DFT (r2SCAN) predicts that LaIn2S4 (Cmmm, No. 65) has an average volume per atom of 25 Å³/atom.
optPBE-vdW predicts that MoWNi4Si6 (Pm) has an average volume per atom of 13 Å³/atom.
PET-OMAD-S (machine-learned potential) predicts that Cu3Ag (C2/m, No. 12) has an average volume per atom of 13 Å³/atom.
DFT (r2SCAN) gives BaRa3F8 (Pm-3m, No. 221) an average volume per atom of 21 Å³/atom.
PET-OMAD-S (machine-learned potential) predicts that LiLaPd (P-62m, No. 189) has an average volume per atom of 22 Å³/atom.
DFT-PBEsol gives Mg6ZrSc7 (Amm2, No. 38) an average volume per atom of 23 Å³/atom.
DFT-PBEsol predicts that MoGaO4 (I41/a, No. 88) has an average volume per atom of 10 Å³/atom.
r2SCAN+rVV10 predicts that TiNi2 (P63/mmc, No. 194) has an average volume per atom of 12 Å³/atom.
DFT-PBEsol predicts that Hf3Ti2In (Cmmm, No. 65) has an average volume per atom of 20 Å³/atom.
optB88-vdW predicts that PdPt3Ge2 (Pmc21, No. 26) has an average volume per atom of 16 Å³/atom.
DFT (r2SCAN) predicts that Y3Sc3C2 (C2, No. 5) has an average volume per atom of 23 Å³/atom.
HSE06+D3 gives ZrBrClI2 (C2) an average volume per atom of 38 Å³/atom.
DFT-PBEsol gives CoAg (P3m1, No. 156) an average volume per atom of 14 Å³/atom.
DFT-PBEsol gives Mn4NiAuN2 (P-6m2, No. 187) an average volume per atom of 11 Å³/atom.
DFT-PBEsol gives Pt2Si3 (P63/mmc) an average volume per atom of 16 Å³/atom.
MACE-MPA-0 (machine-learned potential) gives EuAg2Si2 (Fmmm, No. 69) an average volume per atom of 20 Å³/atom. Experimentally, EuAg2Si2 (I4/mmm) has a volume of 19.48 Å³/atom (diffraction).